Computed values

wurtzite ZnTe (space group P63mc); HSE06; calculated smallest direct gap: 2.33 eV [measured: ZnTe (P63mc): band gap 2.3 eV (nanostructure, micro-photoluminescence of single nanowires at room temperature)]
Ba2YInSe5 (space group Cmc21); HSE06; calculated smallest direct gap: 2.04 eV [measured: band gap 2.31 eV (powder, diffuse reflectance)]
LaSBr (space group P2<sub>1</sub>/c); r2SCAN+D4; calculated smallest direct gap: 3.12 eV
Li2ThTe3 (space group C2/m); HSE06; calculated smallest direct gap: 2.46 eV
zinc-blende GaP (space group F-43m); HSE06; calculated smallest direct gap: 2.80 eV [measured: smallest direct gap 2.77 eV (298 K, spectroscopic ellipsometry)]
CaHPO<sub>4</sub> (space group P2<sub>1</sub>); PBEsol; calculated smallest direct gap: 6.09 eV
TaOCl<sub>2</sub> (space group P2/m); r2SCAN+rVV10; calculated smallest direct gap: 1.25 eV
SmSI (space group R-3m); HSE06 (remark: 4f levels left out); calculated smallest direct gap: 3.56 eV